Simulation summary

[r²SCAN] K₂NaAlO₃ [Cmme]: E_form = -2.2 eV atom⁻¹
[r²SCAN] Sc₂Rh₃Si₅ [C2/c], interstitial H (Hᵢ): binding energy (BE) of one additional H atom = -0.60 eV, relaxation volume of one H interstitial = 2.9 Å3, change in total magnetization of the cell upon insertion of one H atom = 0.00 Bohr magnetons
[r²SCAN] Th₂Sb₂N [P3̄m1]: net spin moment = 0.0 Bohr magnetons per atom
[r²SCAN] Fe₂PdCuSb₂ [P4mm]: net spin moment = 0.9 Bohr magnetons per atom
[rev-vdW-DF2] MgI [P3̄m1]: volume per atom = 37 A^3/atom
[DD-r²SCANH with spin-orbit coupling] LiBiO₂ [Ibam]: calculated Eg = 3.7 eV
[r²SCAN] Pt₄BiP₆ [C2/c]: calculated Eg = 0.0 eV
[r²SCAN] LaScSi [P4/nmm]: net spin moment = 0.5 Bohr magnetons per atom
[r²SCAN+rVV10] Y2Mo4Al3B6 [R-3m]: density ρ = 6.08 g/cm3, decomposition energy (negative if stable) = -31 meV/atom, cohesive energy Ec = 6.07 eV atom⁻¹, density of states at the Fermi energy = 0.50 per eV per atom
[r²SCAN+rVV10] YPdTe [F-43m]: net spin moment = 0.0 Bohr magnetons per atom
[r²SCAN] pseudobrookite Ga₂TiO₅: electronic contribution to the dielectric constant from r2SCAN = 4.39
[RPBE] γ-MoC [P-6m2], (10-10) surface: RPBE-calculated nitrogen adsorption energy ΔE_N* = -1.11 eV
[our DFT code (PBE-D3)] CH3Si[N(CH3)2]3 at T = 200 °C: transition-state (TS) energy for the reaction on oxide = 0.34 eV, ΔEr on the oxide surface = -0.74 eV, log₁₀ of the coated fraction of the slower-reacting surface = -8.05
[r²SCAN+rVV10] TlAlF4 [C2/c]: density ρ = 6.40 g/cm3, decomposition energy (negative if stable) = -29 meV/atom, cohesive energy Ec = 4.90 eV atom⁻¹ [experiment: TlAlF4 (tetragonal, P4/mmm): density 6.09 g/cm³]
[r²SCAN] LuInS₃ [Cmc2₁]: volume per atom = 26 A^3/atom
[our DFT code (PBEsol)] Si: silicon with 3 P added and 4 Si removed, in charge state +1, structure f8a05c: energy relative to the initial configuration = 0.17 eV
[r²SCAN] LiInSe₂ [R3̄m]: density ρ = 5.35 g/cm3, decomposition energy (negative if stable) = 65 meV/atom, cohesive energy Ec = 3.24 eV atom⁻¹ [experiment: LiInSe2 (orthorhombic, Pna21): density 4.47 g/cm³]
[the learned potential PET-OMATPES, at its own relaxed structure and not DFT's] V₈H₉ [Fm3̄m]: MLIP-relaxed volume = 7.78 A^3/atom, MLIP formation energy (MLIP-relaxed structures) = -0.148 eV atom⁻¹, formation energy with respect to competing phases, with relaxations and energies from the same ML interatomic potential = 72 meV/atom
[r²SCAN] KVTeO6 [P3]: density ρ = 3.88 g/cm3, cohesive energy Ec = 4.57 eV atom⁻¹
[GGA-PBE] Ca2PdPt [Fm-3m], (111) surface: WF = 3.2 eV
[VASP (PBEsol with hybrid band edges)] Si–30% Ge alloy with boron doping of 10^19.25 cm⁻³, grown at 900 °C under a hydrogen partial pressure of 10^0 bar and post-annealed at 625 °C (remark: an upper limit): log10 of the compensating charge density in e/cm³ = 12
[GGA-PBE] (110)-oriented Ba₄BiAs surface [P4/nmm]: WF = 2.0 eV
[r²SCAN] CsBa₂Ag₆ [P6/mmm]: volume per atom = 32 A^3/atom
[r²SCAN] IrTaO₄ [P2/c]: density ρ = 10.85 g/cm3, cohesive energy Ec = 6.44 eV atom⁻¹
[r²SCAN+rVV10] CsOs₂B₂ [I4/mmm]: volume per atom = 21 A^3/atom
[r²SCAN] BaNiAs [P21/c], (110) surface, no spin: surface energy = 0.8 J/m^2
[r²SCAN+rVV10] CdAl₂O(BO₃)₂ [R32]: volume per atom = 13 A^3/atom
[our DFT code (PBEsol)] InSe: monolayer InSe with 3 S added and 1 Se removed, structure 106e25: energy relative to the initial configuration = -0.04 eV
[r²SCAN+rVV10] (101)-oriented NiTi₂Te₄ surface [C2/m]: surface energy = 0.5 J/m^2
[r²SCAN] MgMoO₄·H₂O [Fddd]: volume per atom = 16 A^3/atom [experiment: MgMoH2O5 (P-1): volume 11.79 Å³/atom (diffraction)]
[LDA] Ir6In2Sn3B2 [P-62m]: density ρ = 14.04 g/cm3, density of states at the Fermi energy = 0.26 per eV per atom
[our DFT code (r²SCAN)] 675 °C-annealed MoS₂ with a WS₂ content of 30% and niobium doping of 10^20.7 cm⁻³ (growth conditions: 800 °C, anion share 0.75, 10^−4 bar hydrogen) (remark: hydrogen from H2 or its compound with the anion, whichever gives it the lower chemical potential; an upper limit): log10 of the compensating charge density in e/cm³ = 12